tetragonal MnGa2 (No. 123) | r2SCAN | volume 16.0 Å³/atom
triclinic BiSi2Se6 (No. 2) | r2SCAN+rVV10 | volume 28.3 Å³/atom
NiMo2O6 (P42/mnm) | HSE06 | volume 10.6 Å³/atom
tetragonal La4NiTi2N7 (No. 131) | PBEsol | volume 14.8 Å³/atom
Cu2O(SO4) (Fddd) | r2SCAN+U | volume 11.1 Å³/atom; vs observed: Cu2O(SO4) (C2/m): volume = 11.94 Å³/atom (diffraction)
orthorhombic BaYO(BO3) (No. 38) | HSE06 | volume 14.5 Å³/atom
orthorhombic Bi2SiS5 (No. 19) | r2SCAN+rVV10 | volume 26.0 Å³/atom
GeIrO3 (Pm) | r2SCAN | volume 10.3 Å³/atom